Simulation summary

At the WC level, Y$_{3}$ScO (Pm-3m) shows a lowest zone-centre optic mode frequency (negative when imaginary) of 143.5 cm^-1.
At the DD-r²SCANH+SOC level, Mg2Al3GaO8 (Cm) shows a calculated minimum direct band gap of 8.153 eV.
According to GGA-PBEsol, Fe$_{8}$Co$_{2}$GaSn (I4/mmm) has a K$_{0}$ of 174 GPa.
According to optB86b-vdW, CaLa$_{2}$ZrO$_{6}$ (R3) has a cell volume per atom of 14.9 Å^3/atom.
At the GFN1-xTB (tight binding) level, Al$_{8}$NP$_{7}$ (P-4m2) (remark: without LO-TO splitting) shows a highest-frequency Γ mode without LO–TO splitting of 408 cm^-1.
At the DD-RSH-CAM level, Cs$_{2}$ZrBrCl$_{5}$ (Cm) shows a calculated bandgap energy of 6.37 eV.
At the PET-MAD-S 1.6 (machine-learned potential) level, theta-Al2O3 (C2/m) shows a cell volume per atom of 9.4 Å^3/atom. In experiments on Al2O3 (C2/m), the volume is 9.37 Å³/atom (diffraction).
According to r²SCAN, BaSrMnTeO6 (F-43m) (remark: not the ground state; doubtful) has a direction-averaged hole mass m$_{h}$ (harmonic mean) of 0.798 m₀.
According to LDA (VWN), Sc$_{2}$AsTe (R-3m) has a density of electronic states g(E) within roughly 0.2 eV on either side of the Fermi level of 0.487 states/eV per atom and an average Fermi velocity of 4.479 10⁵ m/s.
At the GGA-PBEsol level, cesium magnesium iodide (P6$_{3}$/mmc) shows a second-order elastic constant C$_{11}$ of 24.47 GPa, a second-order elastic constant C$_{12}$ of 8.24 GPa, a second-order elastic constant C$_{13}$ of 4.00 GPa, a second-order elastic constant C$_{33}$ of 30.42 GPa and a second-order elastic constant C$_{44}$ of -0.48 GPa.
At the LDA level, GaAsO4 (I41/amd) shows a direction-averaged hole mass m$_{h}$ (harmonic mean) of 1.942 m₀.
According to r²SCAN, CaMg$_{2}$In$_{2}$N$_{4}$ (Cm) has a mean In-site bond distance (CN = 4) of 2.190 angstrom.